Computed values

BaCuScTe$_{3}$ in Cmcm, No. 63 by HSE06 -> theoretical band gap 0.85 eV
ordered In$_{0.5}$Al$_{0.5}$As in R3m, No. 160 by HSE06 -> theoretical band gap 1.39 eV
IBr in Cmcm, No. 63 by r2SCAN+D4 -> theoretical band gap 1.64 eV
NaZn4N3 in R-3m by HSE06 -> theoretical band gap 0.66 eV
AlSeF in P$\bar{6}$m2, No. 187 by HSE06 -> theoretical band gap 1.92 eV
1T-PtS$_{2}$ by HSE06 -> theoretical band gap 1.35 eV [measured: band gap 0.7 eV (powder, quoted from Hulliger)]
Sc$_{2}$(CO$_{3}$)F$_{4}$ in Amm2, No. 38 by HSE06 -> theoretical band gap 6.66 eV
ZrOS in P2$_{1}$3, No. 198 by DD-r2SCANH with spin-orbit coupling -> theoretical band gap 3.73 eV
Na$_{3}$VO$_{4}$ in P$\bar{4}$3m, No. 215 by HSE06 -> theoretical band gap 5.61 eV
Lu$_{2}$O$_{2}$Te in P$\bar{3}$m1, No. 164 by HSE06 -> theoretical band gap 1.08 eV
ordered In$_{1.5}$Al$_{0.5}$Se$_{3}$ in P1, No. 1 by GW (G0W0@r2SCAN) -> theoretical band gap 2.44 eV
ordered In$_{0.5}$Ga$_{0.5}$N in Pna2$_{1}$, No. 33 by DD-RSH-CAM with spin-orbit coupling -> theoretical band gap 1.87 eV [measured: In0.5Ga0.5N (alloy, wurtzite, P63mc): band gap 1.75 eV (film, 295 K, optical absorption)]
CsHgSb in P$\bar{6}$m2, No. 187 by r2SCAN+rVV10 -> theoretical band gap 0.00 eV
LiZr$_{2}$N$_{3}$ in C2/m, No. 12 by HSE06 -> theoretical band gap 1.47 eV
LiZnP in F-43m by HSE06 -> theoretical band gap 2.07 eV [measured: band gap 2.04 eV (optical measurement at room temperature)]
KAuO$_{2}$ in Pmmm, No. 47 by HSE06 -> theoretical band gap 2.88 eV